Compound	Space group	Theory	Result	experiment
Cl2 Cs2 H6 O6 Te1	P21/c, monoclinic	HSE	calculated least direct gap 5.21 eV; calculated band gap with spin-orbit coupling 5.20 eV; calculated least direct gap with spin-orbit coupling 5.20 eV	-
Br6 Co2 K1 Rb1	C2/c, monoclinic	r2SCAN+U+rVV10	calculated least direct gap 3.03 eV	-
strontium orthoplumbate	Pbam, orthorhombic	HSE	calculated least direct gap 2.84 eV; calculated band gap with spin-orbit coupling 2.64 eV; calculated least direct gap with spin-orbit coupling 2.84 eV	band gap = 1.75 eV (orthorhombic Pbam, powder, 300 K, UV-Vis diffuse reflectance)
Ca2 Ga1 In1 Te5	Cmc21, orthorhombic	HSE	calculated least direct gap 1.13 eV; calculated band gap with spin-orbit coupling 0.86 eV; calculated least direct gap with spin-orbit coupling 1.08 eV	-
C14H15N3OS	P21, monoclinic	r2SCAN+rVV10	calculated least direct gap 2.93 eV	-
C6H14N2	P21/c, monoclinic	HSE	calculated least direct gap 5.91 eV; calculated band gap with spin-orbit coupling 5.89 eV	-
Ba2 O6 Pd1 Pu1	Fm-3m, cubic	HSE	calculated least direct gap 1.28 eV	-
Rb6Br2Cl3F	C2/m	r2SCAN+rVV10	calculated least direct gap 5.01 eV	-